DFT results

[optB88-vdW] zinc-blende FeN in F-43m: cell volume per atom = 9.5 Å³ per atom [experimental value: volume 9.99 Å³/atom (diffraction)]
[PBEsol] MgTi2O4 in Fd-3m: cell volume per atom = 10.7 Å³ per atom
[GFN1-xTB (tight binding)] anti-CdI2-type Ti₂O in P3̄m1, trigonal, -3% biaxial strain in the (0001) plane: cell volume per atom = 12.1 Å³ per atom
[PET-OMat-S (machine-learned potential)] ZrNiAl-type LaPtSn: cell volume per atom = 24.2 Å³ per atom [experimental value: LaPtSn (Pnma): volume 23.63 Å³/atom (diffraction)]
[rev-vdW-DF2] ZrTiCl6 in P-31m: cell volume per atom = 24.9 Å³ per atom
[MACE-MPA-0 (machine-learned potential)] Zn₂ZrTiO₆ in C2/m, monoclinic: cell volume per atom = 13.0 Å³ per atom
[LDA] InGaAsSb in R3m: cell volume per atom = 27.8 Å³ per atom
[PET-OMat-S (machine-learned potential)] L12 Fe3Ni in Pm-3m, -1.2% biaxial strain in the (111) plane: cell volume per atom = 10.2 Å³ per atom
[PBE] Ti₂PtPdSi₂ in Pmn2₁, orthorhombic, +2% biaxial strain in the (100) plane: cell volume per atom = 15.2 Å³ per atom
[PET-MAD-S 1.6 (machine-learned potential)] In₂NP in P3m1, trigonal: cell volume per atom = 20.3 Å³ per atom
[PBEsol] AgInS₂ in Aem2, orthorhombic: cell volume per atom = 24.0 Å³ per atom [experimental value: AgInS2 (R-3m): volume 19.76 Å³/atom (diffraction)]
[PET-MAD-S 1.6 (machine-learned potential)] ordered Si₀.₅Ge₀.₂₅Sn₀.₂₅ in R3m, rhombohedral, -1.5% biaxial strain in the (10-10) plane: cell volume per atom = 23.7 Å³ per atom
[PBEsol] HfGeW₂O₁₀ in Pmm2, orthorhombic: cell volume per atom = 12.5 Å³ per atom
[PBEsol] NbTiSi₄ in F222, orthorhombic: cell volume per atom = 14.1 Å³ per atom
[r2SCAN] FeNi₂Ge in P4/mmm, tetragonal (remark: not the ground state; doubtful): cell volume per atom = 11.5 Å³ per atom
[MACE-MPA-0 (machine-learned potential)] Cs₄HfSnI₁₂ in R3̄m, rhombohedral: cell volume per atom = 48.8 Å³ per atom
[PET-OMat-S+D3(BJ) (machine-learned potential)] GaAl₅As₆ in Pmm2, orthorhombic, +3% biaxial strain in the (001) plane: cell volume per atom = 23.4 Å³ per atom
[MACE-MPA-0 (machine-learned potential)] PbAl2TiO6 in I-42m, at 20 GPa: cell volume per atom = 9.5 Å³ per atom
[PBEsol] InGa₂Al₃P₆ in Cm, monoclinic: cell volume per atom = 21.1 Å³ per atom
[PBEsol] In4Ga2As3Sb3 in C2: cell volume per atom = 29.2 Å³ per atom
[PBEsol] HfTa₃O₈ in Pmmm, orthorhombic, -3% uniaxial strain along [010]: cell volume per atom = 11.7 Å³ per atom
[PBEsol] CsAlF4 in I-4m2: cell volume per atom = 19.1 Å³ per atom [experimental value: CsAlF4 (P-62m): volume 16.12 Å³/atom (diffraction)]
[MACE-MPA-0 (machine-learned potential)] MgZnO2 in Amm2: cell volume per atom = 9.9 Å³ per atom
[LDA] MgCdSSe in Pmm2, orthorhombic: cell volume per atom = 25.0 Å³ per atom